Calculated properties

Formula	Space group	System	Functional	Volume [Å³ per atom]	measured
Heusler TiCu2Al	-	+3% [110] uniaxial strain	EAM (force field)	14.6	unstrained TiCu2Al (Fm-3m): volume = 13.66 Å³/atom (diffraction)
Sn2PbSi5	P-42m	-1.5% [001] uniaxial strain	GGA-PBEsol	25.4	-
Ca3PBrI2	Pm	-	r²SCAN	38.9	-
rock salt indium monotelluride	-	biaxial ε∥ = +2.4%, (111) plane	rSCAN	31.0	unstrained InTe (Fm-3m): volume = 29.22 Å³/atom (diffraction)
Si3As4	Fd-3m	-	MS1	19.7	-
Rb2ZrCl4Br2	I4/mmm	-	GAM	32.6	-
Ag2CuAsS4	I-42m	-	SCAN+rVV10	20.5	-
AgCuCdSnSeS3	P1	-3% biaxial strain in the (010) plane	HSE06	23.3	-
MoRuGe	P-6m2	-	PET-MAD-S 1.6 (machine-learned potential)	14.6	-
Rb2NaLiZn2Se4	C222	-	optB88-vdW	26.0	-
In2Al3P4Sb	R3m	+1% biaxial strain in the (11-20) plane	GGA-PBEsol	24.3	-
TaNb5N6	P-6m2	-	GGA-PBEsol	10.4	-
MgHgTe2	Pmn2_1	at 2 GPa	r²SCAN+SOC	32.9	-
ZnPt2Si2	C2/m	-	PET-OMAD-S (machine-learned potential)	15.9	-
CoAgTe4	P2/m	-	GGA-PBEsol	24.0	-
YPt2Au3	Imm2	-	HSE06	18.6	-
Ta3Se	Pm-3n	-	LDA	16.4	-
YGaH6	R-3m	+1% biaxial strain in the (0001) plane	PET-OMAD-S (machine-learned potential)	8.1	-
VFeCoGe	F-43m	-	r²SCAN-L	11.8	-
HfTiGeSi3	C2	-	HISS	15.2	-
Ga3AlPAs3	Amm2	+0.75% biaxial strain in the (001) plane	LAK	23.3	-
YRhCuZn	F-43m	-	SevenNet-0 (machine-learned potential)	16.9	-
In5AlAs6	P3m1	-2.25% uniaxial strain along [1-100]	r²SCAN	27.2	-
CaCuB	P-6m2	-	r²SCAN+rVV10	16.0	-